Calculated properties

NaS (Immm) by PBEsol+D3 => average volume per atom 22.2 Å^3/atom; vs experimental value: NaS (R-3m): volume 26.23 Å³/atom (diffraction)
NaLi2As (R3m) by M11 => calculated electronic band gap 4.65 eV
ordered Mg0.25Zn0.75O (P3m1, trigonal), +2.25% uniaxial strain along [0001], other dimensions held by CHGNet 0.3.0 (machine-learned potential) => E_strained − E_unstrained 3.129 meV atom⁻¹, uniaxial tensile stress (negative in compression) 3.661 GPa
Hf2MoAg (Fm-3m) by v2-sregTM => DOS near EF (about ±0.2 eV) 0.711 states/eV per atom, mean Fermi speed 4.334 10⁵ m/s
CaSnF6 (Fm-3m) by PBEsol (remark: without LO-TO splitting) => ω_max(Γ) 612 1/cm
ordered PbSe0.5Te0.5 (P4/nmm, tetragonal), +2.4% biaxial strain in the (001) plane, other dimensions held by PBEsol (remark: doubtful) => E_strained − E_unstrained 14.12 meV atom⁻¹
ordered Hf0.5Zr2.5Rh2Cu (I4mm, tetragonal), +4.5% biaxial strain in the (110) plane, other dimensions held by HSE06 => DOS near EF (about ±0.4 eV) 0.666 states/eV per atom, E_strained − E_unstrained 64.57 meV atom⁻¹, average in-plane stress (σxx + σyy)/2 (tensile > 0) 12.07 GPa
polar orthorhombic hafnium oxide (Pca2_1, orthorhombic), -4.5% uniaxial strain along [001], other dimensions held by G0W0+BSE => BSE refractive index at 589 nm 2.247; vs experimental value: unstrained HfO2 (phase not stated): refractive index 1.95 (infrared)
Ir2CaSiGe (I4mm, tetragonal), +1% biaxial strain in the (100) plane by HSE06 => calculated electronic band gap 0.00 eV
MoW2ZrSi8 (Pmmm, orthorhombic) by PBEsol => formation energy per atom -0.48 eV per atom
Zn2RhSc (I4/mmm, tetragonal) by r2SCAN-L => formation energy per atom -0.57 eV per atom
ScLiK2I2Br4 (I4/m, tetragonal), +0.75% biaxial strain in the (110) plane by r²SCAN => strain perpendicular to the (110) plane -0.612 %
AgPd2Mg (C2/m, monoclinic) by SG4 => average volume per atom 15.5 Å^3/atom
NSe2O (P-1) by rVV10 => isotropic shear modulus μ (Hill approximation) 7.53 GPa, Hill-averaged Young's modulus 19.73 GPa, isotropic Poisson ratio (VRH) 0.309
TiZrZn2 (Fm-3m) by SOGGA => average volume per atom 16.3 Å^3/atom
WZrS2Te2 (P3m1, trigonal) by rev-vdW-DF2 => calculated electronic band gap 0.00 eV
Zr2Co2BiSb (P-4m2), 1 + 1 superlattice by r2SCAN+SOC => average volume per atom 19.1 Å^3/atom
ZnCaO2 (P3_121, trigonal) by r2SCAN+D3(BJ) (remark: without LO-TO splitting) => ω_max(Γ) 637 1/cm
AgLuSSe (R-3m, rhombohedral) by N12 => average volume per atom 21.9 Å^3/atom
SnIrRhHf (F-43m, cubic) by LDA => lowest optical-branch frequency at the BZ center (negative for an imaginary mode) 57.21 1/cm
ordered Ba0.5Ca0.5CuGa (P-3m1, trigonal) by r2SCAN+D3(BJ)+SOC => average volume per atom 22.5 Å^3/atom
tin disulfide (R-3m, rhombohedral), +3% uniaxial strain along [1-100] by optB88-vdW => average volume per atom 23.7 Å^3/atom
ordered Cd0.25Zn0.75Te0.25S0.75 (Amm2, orthorhombic) by r²SCAN => hole effective mass mh* harmonically averaged over directions 0.322 mₑ, ΔH_mix relative to CdZn3S4 (Amm2) and CdZn3Te4 (Amm2) 89.99 meV atom⁻¹
Sn3CdSr2 (Cm, monoclinic) by MACE-MPA-0 (machine-learned potential) => lowest optical-branch frequency at the BZ center (negative for an imaginary mode) 39.63 1/cm